First-principles data

At the DFT-PBE level, Sn6Fe6Zr (#191) shows an atomic volume of 17.1 Å³/atom. At the PBE+D3(BJ) level, δ2-MoN shows an atomic volume of 9.8 Å³/atom. Experiment gives MoN (P63mc) a volume of 10.01 Å³/atom (diffraction). At the DFT-PBEsol level, CsAuO2 (Cmcm) shows an atomic volume of 24.0 Å³/atom. At the DFT-PBEsol level, Pb3Si5 (#21) shows an atomic volume of 21.4 Å³/atom. According to revTPSS, hexagonal MgCsCl3 has an atomic volume of 29.3 Å³/atom. At the Stillinger-Weber (force field) level, wurtzite CdS (-1.2% uniaxial deformation along [0001]) shows an atomic volume of 24.7 Å³/atom. Experiment gives unstrained CdS (P63mc) a volume of 25.12 Å³/atom (diffraction). At the SevenNet-l3i5 (machine-learned potential) level, rhombohedral FeBiO3 (#161) (-0.75% equibiaxial strain in (0001)) shows an atomic volume of 12.8 Å³/atom. Experimentally, unstrained FeBiO3 (R3c) has a volume of 12.36 Å³/atom (296 K, diffraction). At the DFT-PBEsol level, ordered Hf0.25Zr0.375Ti0.375N (#10) (-3% equibiaxial strain in (001)) shows an atomic volume of 10.3 Å³/atom. At the DFT-r2SCAN level, WP (#186) shows an atomic volume of 16.3 Å³/atom. When WP (Pnma) is measured, the volume is 14.39 Å³/atom (diffraction). According to DFT-PBEsol, LiF (#225) (-1% uniaxial deformation along [001]) has an atomic volume of 8.0 Å³/atom. In the lab, unstrained LiF (Fm-3m) shows a volume of 8.17 Å³/atom (diffraction). At the PET-OMat-S+D3(BJ) (machine-learned potential) level, Y2ScInN4 (Cccm) shows an atomic volume of 13.2 Å³/atom. According to MACE-MPA-0 (machine-learned potential), AgNO3 (#160) (remark: doubtful: it relaxed to a cell whose proportions differ from the given one's by over 8%) has an atomic volume of 14.5 Å³/atom. Measurements on AgNO3 (Pbca) find a volume of 12.97 Å³/atom (diffraction). At the DFT-PBE level, Ti3Nb3SnSb (R3) shows an atomic volume of 18.5 Å³/atom. At the rigid-ion Morse (force field) level, ordered Mg0.875Zn0.125O (#65) (-2.25% uniaxial deformation along [100]) shows an atomic volume of 9.4 Å³/atom. According to DFT-PBEsol, SnPbBa2O6 (#123) has an atomic volume of 15.0 Å³/atom. At the GFN1-xTB (tight binding) level, ordered MoS0.5Se1.5 (#187) (remark: doubtful: it relaxed to a cell whose proportions differ from the given one's by over 8%) shows an atomic volume of 19.6 Å³/atom.